First-principles data

1. EuReNO2 (I4/mcm): PBE+U unit-cell edge length a 5.659 angstrom, length of lattice vector c 7.839 angstrom
2. W6Mo3Cr3C7N5 (P1), under biaxial strain of +1% in the (001) plane: r²SCAN unit-cell edge length a 4.974 angstrom, cell length b 4.974 angstrom, length of lattice vector c 11.10 angstrom, density 11.87 g/cm^3, average nearest-neighbor distance ⟨dNN⟩ 2.122 angstrom, distance from tungsten to the closest atom in its first coordination shell 2.140 angstrom
3. Pd5Ag2Te (I4mm), uniaxial strain ε = -2.4% along [001]: r²SCAN unit-cell edge length a 6.820 angstrom, length of lattice vector c 5.693 angstrom, density 10.98 g/cm^3, average nearest-neighbor distance ⟨dNN⟩ 2.641 angstrom, distance from silver to the closest atom in its first coordination shell 2.800 angstrom, maximum distance from Ag to its first-shell neighbors 2.847 angstrom
4. uranium digermanide (Cmmm), under biaxial strain of +1.5% in the (100) plane: GGA-PBEsol unit-cell edge length a 3.992 angstrom, cell length b 13.83 angstrom, length of lattice vector c 4.240 angstrom, density 10.88 g/cm^3, average nearest-neighbor distance ⟨dNN⟩ 2.837 angstrom, distance from uranium to the closest atom in its first coordination shell 2.865 angstrom; vs expt.: UGe2 (orthorhombic, Cmmm): a = 4.04, c = 4.12 Å (Cmmm setting, on the paper's own axes)
5. trisilver arsenate (P-43n), external pressure of 6 GPa: r²SCAN unit-cell edge length a 6.026 angstrom, density 7.021 g/cm^3, average nearest-neighbor distance ⟨dNN⟩ 1.932 angstrom, distance from oxygen to the closest atom in its first coordination shell 1.702 angstrom, maximum distance from O to its first-shell neighbors 1.702 angstrom, volumetric strain -5.691 %; vs expt.: Ag3AsO4 (P-43n) at ambient pressure: density 6.66 g/cm³ (298 K); Ag3AsO4 (cubic (H2_1), P-43n) at ambient pressure: a = 6.12 Å
6. anti-CdI2-type CTa2, external pressure of 7.5 GPa: r²SCAN unit-cell edge length a 3.086 angstrom, length of lattice vector c 4.905 angstrom, density 15.35 g/cm^3, average nearest-neighbor distance ⟨dNN⟩ 2.176 angstrom, distance from tantalum to the closest atom in its first coordination shell 2.176 angstrom, maximum distance from Ta to its first-shell neighbors 2.176 angstrom; vs expt.: CTa2 (P-3m1) at ambient pressure: density 15.1 g/cm³ (298 K); CTa2 (α, hexagonal, P-3m1) at ambient pressure: a = 3.091 Å
7. NaNbO3 (Pm-3m), at 8 GPa: HSE unit-cell edge length a 3.886 angstrom, density 4.638 g/cm^3, average nearest-neighbor distance ⟨dNN⟩ 2.104 angstrom, distance from sodium to the closest atom in its first coordination shell 2.748 angstrom, maximum distance from Na to its first-shell neighbors 2.748 angstrom, volumetric strain -3.512 %; vs expt.: NaNbO3 (orthorhombic, Pbcm) at ambient pressure: density 4.55 g/cm³; NaNbO3 (perovskite (E2_1), Pm-3m) at ambient pressure: a = 3.9 Å (indexed as cubic perovskite type)
8. RhPd7 (Fm-3m): GGA-PBEsol unit-cell edge length a 7.722 angstrom, density 12.23 g/cm^3, average nearest-neighbor distance ⟨dNN⟩ 2.730 angstrom
9. In2GaAlP4 (R3m), -0.8% biaxial strain in the (0001) plane: r²SCAN unit-cell edge length a 3.981 angstrom, length of lattice vector c 39.70 angstrom, density 4.116 g/cm^3, average nearest-neighbor distance ⟨dNN⟩ 2.419 angstrom, distance from aluminum to the closest atom in its first coordination shell 2.352 angstrom, maximum distance from Al to its first-shell neighbors 2.413 angstrom
10. ordered Ni3Si0.5Ge0.5 (R-3m), uniaxial strain ε = +0.5% along [0001]: r²SCAN unit-cell edge length a 4.945 angstrom, length of lattice vector c 24.37 angstrom, density 8.744 g/cm^3, average nearest-neighbor distance ⟨dNN⟩ 2.452 angstrom, distance from nickel to the closest atom in its first coordination shell 2.446 angstrom, maximum distance from Ni to its first-shell neighbors 2.524 angstrom
11. orthorhombic iron tetraboride, under biaxial strain of +1.5% in the (001) plane: r²SCAN unit-cell edge length a 4.582 angstrom, cell length b 5.333 angstrom, length of lattice vector c 2.974 angstrom, density 4.529 g/cm^3, average nearest-neighbor distance ⟨dNN⟩ 1.774 angstrom, distance from boron to the closest atom in its first coordination shell 1.715 angstrom; vs expt.: FeB4 (Pnnm): a = 4.579, b = 5.298, c = 2.999 Å (diffraction, on the paper's own axes)
12. InAl4PAs4 (R3m): r²SCAN unit-cell edge length a 4.041 angstrom, length of lattice vector c 49.64 angstrom, density 3.927 g/cm^3, average nearest-neighbor distance ⟨dNN⟩ 2.447 angstrom
13. InSbF6 (C2/m): r²SCAN unit-cell edge length a 9.962 angstrom, cell length b 6.039 angstrom, length of lattice vector c 5.746 angstrom, density 4.112 g/cm^3, average nearest-neighbor distance ⟨dNN⟩ 2.099 angstrom, lattice angle β of the conventional cell 125.0 degrees
14. Zr2PdSi2 (Immm): r²SCAN unit-cell edge length a 3.810 angstrom, cell length b 5.407 angstrom, length of lattice vector c 8.248 angstrom, density 6.743 g/cm^3, average nearest-neighbor distance ⟨dNN⟩ 2.557 angstrom, distance from palladium to the closest atom in its first coordination shell 2.436 angstrom
15. ordered NbPd2In0.5Ga0.5 (Pmmm): r²SCAN unit-cell edge length a 2.902 angstrom, cell length b 5.853 angstrom, length of lattice vector c 7.548 angstrom, density 10.31 g/cm^3, average nearest-neighbor distance ⟨dNN⟩ 2.755 angstrom, distance from niobium to the closest atom in its first coordination shell 2.821 angstrom
16. K2Mg2SbBi (P4mm): HSE unit-cell edge length a 4.854 angstrom, length of lattice vector c 8.367 angstrom, density 3.853 g/cm^3, average nearest-neighbor distance ⟨dNN⟩ 3.180 angstrom